First-principles data

PBE run on ScTaAl2 in Pmn21 finished: electronic DOS in a window of about ±0.4 eV centered on the Fermi energy = 0.644 states/eV per atom
LDA run on InB4N5 in R3m (remark: doubtful: it includes the strain energy of another functional's geometry) finished: enthalpy of formation = -0.85 eV per atom
PBE+U run on Ba2Sc2NiO6 in I4mm finished: atomic volume = 15.8 Å^3/atom
PBEsol run on CdSn3O4, nanosheet, uniaxial strain ε_yy = -2%, y in-plane and ⊥ shortest lattice vector (remark: doubtful) finished: average electron effective mass = 2.58 m₀
HSE06 run on barium manganate(V) in R-3m finished: calculated band gap E_g = 3.23 eV
PBE run on lanthanum tantalate in P-4m2 finished: atomic volume = 12.8 Å^3/atom; vs lab value: LaTaO4 (Cmc21): volume = 13.70 Å³/atom (diffraction)
WC run on Mg2CdZnO4 in P3m1, (11-20) biaxial strain, ε = +1% finished: strain-induced change in total energy = 1.138 meV/atom, average in-plane normal stress (+ tensile, − compressive) = 1.487 GPa
GFN1-xTB (tight binding) run on HfSi3C4 in P3m1, on the lattice of TiSi3C4 finished: second-order elastic constant C11 = 417.2 GPa, second-order elastic constant C12 = 190.7 GPa, second-order elastic constant C13 = 162.3 GPa, second-order elastic constant C33 = 462.9 GPa, second-order elastic constant C44 = -123.3 GPa
PBEsol run on SrZn2Ge2 in I4/mmm, at 1 GPa finished: electronic DOS in a window of about ±0.2 eV centered on the Fermi energy = 0.234 states/eV per atom
PBE run on wurtzite AlSb in P63mc finished: ρ = 4.111 g/cm³, avg. NN distance r_NN = 2.690 angstrom, a-axis length = 4.385 angstrom, unit-cell edge length c = 7.217 angstrom, mean distance between the aluminum site and the 4 closest atoms = 2.692 angstrom; vs lab value: AlSb (cubic, F-43m): density = 4.26 g/cm³ (298 K)
PBE+D4 run on NaCuGaS3 in Imm2, on the lattice of NaCuInS3 finished: electronic DOS in a window of about ±0.2 eV centered on the Fermi energy = 0.481 states/eV per atom
r2SCAN run on ZrTaSi2 in R-3m (remark: doubtful: it includes the strain energy of another functional's geometry) finished: enthalpy of formation = -0.43 eV per atom
rigid-ion Morse (force field) run on Mg3Co5O8 in Pm (remark: not the ground state) finished: isotropic shear modulus μ (Hill approximation) = 32.02 GPa, E_Hill = 88.04 GPa, polycrystalline Poisson's ratio ν (Hill average) = 0.375, longitudinal wave speed c_L in a polycrystal = 6.113 km s⁻¹, polycrystalline transverse sound velocity = 2.734 km s⁻¹, Θ_D (elastic) = 401.0 K
PBEsol run on alpha-vanadium pentoxide in Pmmn, (001) biaxial strain, ε = -3.6% (remark: doubtful) finished: average electron effective mass = 3.53 m₀
PBE+D3(BJ) run on CuAuSn in I4/mmm finished: electronic DOS in a window of about ±0.2 eV centered on the Fermi energy = 0.309 states/eV per atom
PBE run on AlBP2 in Pm, +1% uniaxial deformation along [001], cell otherwise fixed finished: calculated direct gap E_g,dir = 0.617 eV